Calculated properties

| Compound | Symmetry | Case | observed | Functional | Remark | Result |
|---|---|---|---|---|---|---|
| SnRuSe4 | Cmmm | - | - | GGA-PBE | - | V/N 24.7 Å³ per atom |
| Pb4Ag4Gd3 | C2/m, no. 12 | - | - | PBE+U | - | net magnetization 0.00 μ_B/atom |
| EuSiSb2 | P3m1, no. 156 | - | - | MACE-MPA-0 (machine-learned potential) | - | arithmetic mean of the Voigt and Reuss shear moduli 4.19 GPa; Hill Young's modulus E_H 11.99 GPa; c11 30.37 GPa; c12 19.28 GPa; c13 30.22 GPa; c33 87.72 GPa |
| AgAlTe2 | P-3m1 | -1.5% biaxial strain in the (0001) plane | unstrained AgAlTe2 (I-42d): volume 29.31 Å³/atom (diffraction) | PW91 | - | V/N 25.0 Å³ per atom |
| AlNb4N5 | C2/m, no. 12 | -2% biaxial strain in the (100) plane | - | r²SCAN | - | electronic DOS in a window of about ±0.2 eV centered on the Fermi energy 0.327 states/eV per atom; average in-plane normal stress (+ tensile, − compressive) -5.171 GPa |
| InLaAs | I4_1md, no. 109 | - | - | PET-OMat-S (machine-learned potential) | - | arithmetic mean of the Voigt and Reuss shear moduli 20.91 GPa; Hill Young's modulus E_H 54.07 GPa; c11 80.87 GPa; c12 26.45 GPa; c13 33.16 GPa; c33 50.87 GPa |
| Y2Sc6CN | Fm-3m, no. 225 | - | - | r²SCAN | - | electronic DOS in a window of about ±0.2 eV centered on the Fermi energy 1.770 states/eV per atom |
| ordered NbAs0.25P0.75 | Pmm2, no. 25 | -1.5% uniaxial strain along [010] | - | SevenNet-l3i5 (machine-learned potential) | - | V/N 16.6 Å³ per atom |
| NiO2 | - | sheet, +1.5% biaxial strain in its plane | - | GGA-PBEsol | - | softest optical mode frequency at q = 0 (negative if unstable) 491.1 cm⁻¹ |
| ordered In0.4Ga0.6As | R3m, no. 160 | -2% biaxial strain in the (0001) plane | - | GFN1-xTB (tight binding) | - | V/N 24.2 Å³ per atom |
| Fe2V4O9F3 | P1, no. 1 | - | - | PBE+U | - | largest local magnetic moment (spin contribution) 4.300 Bohr magnetons |
| YAgCs2Cl6 | P4/mmm, no. 123 | - | - | GGA-PBEsol | - | calculated lowest direct band-gap energy E_dir 2.406 eV |
| MgCoO2 | P3m1 | - | - | PET-OMat-S (machine-learned potential) | not the ground state | V/N 12.3 Å³ per atom |
| ErP | Fm-3m | - | - | GGA-PBEsol | - | net magnetization 1.39 μ_B/atom |
| HfZrO4 | P-4m2 | +0.8% uniaxial strain along [110] | - | GGA-PBE | without LO-TO splitting | highest-frequency Γ mode without LO–TO splitting 634 cm⁻¹ |
| Al3Ga2NP4 | Cm, no. 8 | -1.5% biaxial strain in the (100) plane | - | GFN1-xTB (tight binding) | - | V/N 19.3 Å³ per atom |